Simulation summary

| Crystal | Space group | System | Theory | Remark | Result | observed |
|---|---|---|---|---|---|---|
| PdZnP | Pnma | - | r²SCAN | - | total magnetic moment per atom 0.00 μB per atom | - |
| Hf2Br6Cl | #2 | - | vdW-DF-cx | - | heat of formation -1.42 eV atom⁻¹ | - |
| sodium actinium telluride NaAcTe2 | #166 | - | r2SCAN+rVV10 | - | total magnetic moment per atom 0.00 μB per atom | - |
| boron nitride | #194 | - | DD-r2SCANH | - | calculated energy gap 6.05 eV | band gap 5.97 eV (h-BN, approximate) |
| Cu: the Cu(111) surface with 3 O and 3 H added, structure ca80a4 | - | - | Our DFT code (PBEsol) | - | energy relative to the starting structure -3.44 eV | - |
| hexagonal 4H-SiC grown at T = 2200 °C (anion share 1) and doped to 10^20.3 cm⁻³ with aluminum and to 10^19.8 cm⁻³ with germanium | - | - | HSE06 with charged-cell correction | - | EA − EV 0.213 eV | - |
| Cl–Si(O)–Si–Cl dimers | - | - | r2SCAN ΔSCF with a full core hole | - | Si 2p core-level shift of the right atom 0.76 eV | - |
| La2GeCl2 | P-3m1 | - | r2SCAN+rVV10 | - | mass per unit volume 4.86 g/cm^3; E_coh per atom 5.04 eV atom⁻¹ | - |
| yttrium titanium aluminum silicide Y2Ti5AlSi2 | #139 | (001) surface plane | r²SCAN | - | γ_surf 0.83 J/m² | - |
| LiSiBO4 | #82 | - | r²SCAN | - | heat of formation -2.77 eV atom⁻¹ | - |
| sodium copper niobium oxide NaCuNb2O6 | #12 | - | r²SCAN | - | calculated energy gap 1.84 eV | - |
| intermetallic Pb3Sn | #221 | - | r2SCAN+rVV10 | - | heat of formation 0.06 eV atom⁻¹ | - |
| intermetallic TbNiAl2 | #63 | - | r²SCAN | - | atomic volume 17.8 Å³/atom | - |
| yttrium iodide | #63 | - | optB86b-vdW | - | mass per unit volume 5.46 g/cm^3 | YI3 (trigonal, R-3): density 4.62 g/cm³ |
| zinc indium selenide | #82 | - | r²SCAN | - | mass per unit volume 5.28 g/cm^3; energy above the convex hull of competing phases -20 meV atom⁻¹; E_coh per atom 3.10 eV atom⁻¹ | density 5.44 g/cm³ (defect chalcopyrite) |
| scandium aluminate perovskite | #62 | - | r2SCAN+rVV10 | - | calculated energy gap 5.19 eV | - |
| intermetallic Gd3Pd | #62 | - | r²SCAN | - | mass per unit volume 8.28 g/cm^3; energy above the convex hull of competing phases 16 meV atom⁻¹; E_coh per atom 4.47 eV atom⁻¹; N(EF) 0.70 per eV per atom | - |
| Al8Ga28N36 doped with phosphorus | - | - | VASP (PBE+U) | - | level position in the gap, Et − E_VBM 0.1099 eV; hole capture barrier 0.0135 eV; log10 hole capture coefficient -6.67 cm³/s; photoluminescence energy 3.43 eV | - |
| Th2Sb | I4/mmm | - | PBE | - | atomic volume 30.7 Å³/atom | - |
| uranium(VI) oxide | #221 | - | r2SCAN+rVV10 | - | calculated energy gap 1.84 eV | band gap 2.17 eV (experimental value quoted from Idriss) |
| threefold F beside Sr in polar HfO2 at Δμ(O) = −2 eV | - | - | VASP (PBEsol, Makov-Payne) | Fermi level 2 eV below the conduction edge | formation energy E_f -0.325 eV | - |
| intermetallic BaPd5 | #191 | - | PBEsol | - | heat of formation -0.32 eV atom⁻¹ | - |
| calcium gold arsenide CaAuAs | #194 | - | r2SCAN+rVV10 | - | atomic volume 22.0 Å³/atom | - |
| AcCuC | C2/m | - | r²SCAN | - | calculated energy gap 0.00 eV | - |
| sodium silver sulfide NaAg3S2 | #227 | - | r²SCAN | - | mass per unit volume 5.71 g/cm^3; energy above the convex hull of competing phases -4 meV atom⁻¹; E_coh per atom 3.06 eV atom⁻¹ | - |
| BiHg4S2Cl5 | P21 | - | HSE06+D3 | - | calculated minimum direct band gap 3.34 eV; mass per unit volume 6.25 g/cm^3; energy above the convex hull of competing phases -1 meV atom⁻¹ | band gap 2.52 eV (powder, diffuse reflectance) |
| intermetallic Ba2CaPd2 | #148 | - | r²SCAN | - | mass per unit volume 5.42 g/cm^3; E_coh per atom 3.41 eV atom⁻¹ | - |
| 20 µm of 3C-SiC, doped to 5e15 cm⁻³ | - | - | Quantum ESPRESSO (PBE) | an upper limit | common logarithm of the tunnelling current at the onset of breakdown -20 A/cm² | - |
| calcium platinum oxide CaPt3O4 | #223 | - | r2SCAN+rVV10 | - | calculated energy gap 0.00 eV | - |
| KYSiS4 | #4 | - | PBEsol, at the excited state's structure | - | energy depth of the 5d state of trivalent cerium below the conduction-band edge 0.52 eV | - |
| In2Ge3Te3O18 | #150 | - | r²SCAN | - | atomic volume 11.8 Å³/atom | - |
| Na2Cd(CO3)2 | #148 | - | r²SCAN | - | total magnetic moment per atom 0.00 μB per atom | - |